| formula | symmetry | case | functional | remark | volume per atom [Å3/atom] | experiment |
|---|---|---|---|---|---|---|
| Mg3ZrTi2Pd6 | Immm | - | HISS | - | 16.1 | - |
| tetragonal CdPdAu6 | I4/mmm | under 4 GPa | PET-OMat-S (machine-learned potential) | - | 17.3 | - |
| rhombohedral ordered Mg0.25Cd0.25Zn0.5O | R3m | - | PBEsol | - | 12.8 | - |
| K3Cu3As2 | R-3m | - | LDA | - | 22.4 | - |
| scheelite-type ScVO4 | I41/a | - | r2SCANh | - | 10.3 | ScVO4 (I41/amd): volume = 11.79 Å³/atom (296 K, diffraction) |
| orthorhombic YTiB4 | Pmmm | - | LDA | - | 9.9 | - |
| BiGeTe2 | R-3m | - | vdW-DF | - | 33.5 | - |
| Na2AgPoF | P4/mmm | - | PBEsol | - | 20.5 | - |
| Ti6HfAl | P-6m2 | -0.5% biaxial strain in the (0001) plane | HSE06 | - | 17.5 | - |
| tetragonal BaCa2PAs | P4mm | - | LDA | - | 33.8 | - |
| tetragonal RuRh4Al5 | P4/mmm | - | MACE-MPA-0 (machine-learned potential) | - | 13.5 | - |
| cubic ordered CsK0.75Rb0.25Te | P-43m | - | PBEsol | - | 51.7 | - |
| tetragonal ordered Ti3Mo0.5W0.5Co2 | I4/mmm | - | SevenNet-0 (machine-learned potential) | - | 14.1 | - |
| monoclinic Sr2Bi2S5 | C2/m | - | AM05 | - | 28.7 | - |
| tetragonal KNa4CuO2Se | P4/mmm | +1.5% axial strain in the [001] direction | LDA | - | 19.7 | - |
| rhombohedral ordered Cd0.5Zn0.5SnO3 | R3 | - | r2SCAN+rVV10 | - | 12.0 | - |
| Heusler MnFe2Si | - | (110) plane strained biaxially by -1.6% | PBEsol | - | 10.3 | unstrained MnFe2Si (Fm-3m): volume = 10.92 Å³/atom (diffraction) |
| monoclinic KRbMg3GeP4 | P2 | +1.2% axial strain in the [001] direction | LDA | - | 24.0 | - |
| OsAu5 | Cmmm | - | r2SCAN+rVV10 | - | 16.6 | - |
| monoclinic ordered MgHfAs0.5P1.5 | Pm | - | PBEsol | - | 18.7 | - |
| tetragonal mercuric telluride | P42/mnm | - | r2SCAN | - | 37.6 | HgTe (F-43m): volume = 33.85 Å³/atom (diffraction) |
| cubic LiZrRhSn | F-43m | (001) plane strained biaxially by -2.25% | LDA | - | 15.7 | - |
| cubic MgTi2O4 | - | (110) plane strained biaxially by +1% | PET-OMat-S (machine-learned potential) | - | 11.3 | - |
| tetragonal MgCu2Al3 | P4/mmm | - | MACE-MPA-0 (machine-learned potential) | doubtful: it relaxed to a cell whose proportions differ from the given one's by over 8% | 15.3 | - |